Simulation summary

According to DFT-PBEsol, MgHg$_{3}$STe$_{3}$ (Pm) has a polycrystalline shear modulus in the Voigt-Reuss-Hill approximation of 12.89 GPa, a polycrystalline Young's modulus (Hill) of 35.04 GPa, a highest Gamma-point phonon wavenumber of the calculated cell of 314.3 cm^-1, a ν$_{H}$ of 0.359, a polycrystalline longitudinal elastic wave velocity v$_{l}$ of 2.935 km/s and a transverse wave speed c$_{T}$ in a polycrystalline solid of 1.375 km/s.
At the DFT-HSE06 level, the (001) facet of HfB (hafnium monoboride) (Cmcm) (slab thickness = 8.0 Å) (remark: doubtful: it includes the strain energy of another functional's geometry) shows a γ$_{surf}$ of 2.87 J/m^2.
At the DFT-PBEsol level, the (100) surface of Pt2Pd3Zn2 (C2/m) (4.4 Å film) shows a density of states within about 0.2 eV of the Fermi energy of 1.226 states/eV per atom.
At the DFT (LDA) level, Cd incorporated on the Zn sublattice (Cd$_\text{Zn}$) in BeZnSi$_{2}$P$_{4}$ (I$\bar{4}$) (1 out of 5) shows a theoretical maximum gap around the Fermi energy of 1.278 eV and a theoretical HOMO-LUMO gap of 1.278 eV.
At the EAM (force field) level, Pd$_{2}$NiAu (P4/mmm) shows a bulk modulus B of 167 GPa.
At the r²SCAN+SOC level, a neutral N vacancy (V$_\text{N}$) (next to 4 In and 2 Sc) in Sc$_{2}$In$_{2}$GaN$_{5}$ (Immm) (30-atom host supercell, chemical potentials taken from the elemental phases) (remark: doubtful: it includes the strain energy of another functional's geometry) shows a defect formation energy of 2.63 eV.
At the r²SCAN-L level, SnSi$_{3}$C (Imm2) shows a density of states within about 0.2 eV of the Fermi energy of 0.063 states/eV per atom.
According to BLYP+D3, the (010) K$_{2}$CdSbH surface (P2$_{1}$/m) (slab thickness = 7.2 Å) has a CBM depth below vacuum of 1.21 eV.
At the HSE06+BSE level, a freestanding sheet of InGa$_{3}$Se$_{4}$ (P2/m) (1 layer thick) shows a binding energy E$_{b}$ of the lowest-energy direct exciton of 0.532 eV and an optical gap (lowest bright exciton) of 2.409 eV.
According to DFT-r2SCAN, the (001) CsTiTe$_{2}$ surface (C2/c) (slab thickness = 11.8 Å) has a CBM depth below vacuum of 4.14 eV.
At the DFT-HSE06 level, Lu incorporated on the vanadium sublattice (Lu$_\text{V}$) in LaVO$_{4}$ (lanthanum orthovanadate) (P2$_{1}$/c) (1 out of 4) shows a theoretical maximum gap around the Fermi energy of 2.514 eV, a theoretical HOMO-LUMO gap of 2.514 eV, a net spin magnetization integrated over the cell of 2 μB and a maximum local spin moment of 0.939 μB. In experiments on LaVO4 (P21/c), the optical gap is 3.4 eV (roughly, from a Tauc plot that assumes an indirect gap, at room temperature, by diffuse reflectance, on a polycrystal).
According to optPBE-vdW, the neutral N self-interstitial (N$_\text{i}$) in La$_{2}$NTe (Cccm) (32-atom host supercell, chemical potentials taken from the elemental phases) (remark: doubtful: it includes the strain energy of another functional's geometry) has a defect formation energy of -2.81 eV.
According to MACE-MPA-0 (machine-learned potential), Y$_{4}$Ga$_{2}$SnGe$_{3}$ (Cm) has a ΔH$_{f}$ of -0.70 eV per atom.
According to DFT-HSE06, the (110) NiAl$_{4}$ surface (I4/mmm) (slab thickness = 3.9 Å) has a vacuum work function of 4.52 eV.
According to DFT-PBEsol, Ni incorporated on the Ru sublattice (Ni$_\text{Ru}$) (next to 1 Hf and 7 Sc) in Sc$_{2}$HfRu$_{3}$ (P$\bar{3}$m1) (1 out of 18) has a density of states within about 0.4 eV of the Fermi energy of 0.605 states/eV per atom.
According to r²SCAN+SOC, the (11$\bar{2}$0) BaPtZn surface (P$\bar{6}$m2) (slab thickness = 4.4 Å) (remark: doubtful) has a density of states within about 0.2 eV of the Fermi energy of 0.377 states/eV per atom.
At the DFT-PBEsol level, the (11$\bar{2}$0) BaHfAs$_{2}$ surface (R$\bar{3}$m) (slab thickness = 8.0 Å) shows a theoretical E$_{g}$ (direct) of 0.163 eV.
At the BEEF-vdW level, Se incorporated on the Te sublattice (Se$_\text{Te}$) (site 2 of 3) in HfPd$_{2}$Te$_{6}$ (P$\bar{3}$m1) (1 out of 24) shows a density of states within about 0.4 eV of the Fermi energy of 0.513 states/eV per atom.
At the MACE-MPA-0 (machine-learned potential) level, Rh incorporated on the Ga sublattice (Rh$_\text{Ga}$) in chalcopyrite copper thiogallate (1 out of 8) shows a substitution energy of 1.87 eV.
According to DFT-PBEsol, the (100) facet of Sb$_{2}$OS$_{2}$ (antimony oxysulfide) (Cmc2$_{1}$) (slab thickness = 3.9 Å) (remark: doubtful: the cells may differ in a second way, such as a distortion that only some of them made, so their differences needn't come from the stated change) has an IP of 5.53 eV.
According to DFT-r2SCAN, Pt incorporated on the Ag sublattice (Pt$_\text{Ag}$) in Au$_{2}$AgSn (P4/mmm) (1 out of 8) has a density of states within about 0.4 eV of the Fermi energy of 0.289 states/eV per atom.
According to SG4, Ca2LaYGa4Si4 (C2/m) (remark: doubtful: it includes the strain energy of another functional's geometry) has a ΔH$_{f}$ of -0.60 eV per atom.
According to DFT-r2SCAN, the (110) Mg$_{5}$Rh$_{4}$In surface (P4/mmm) (slab thickness = 4.4 Å) has a density of states within about 0.2 eV of the Fermi energy of 1.080 states/eV per atom.
According to vdW-DF, CsRbSn$_{2}$Bi$_{2}$ (Cm) (remark: doubtful: it includes the strain energy of another functional's geometry) has a ΔH$_{f}$ of -0.39 eV per atom.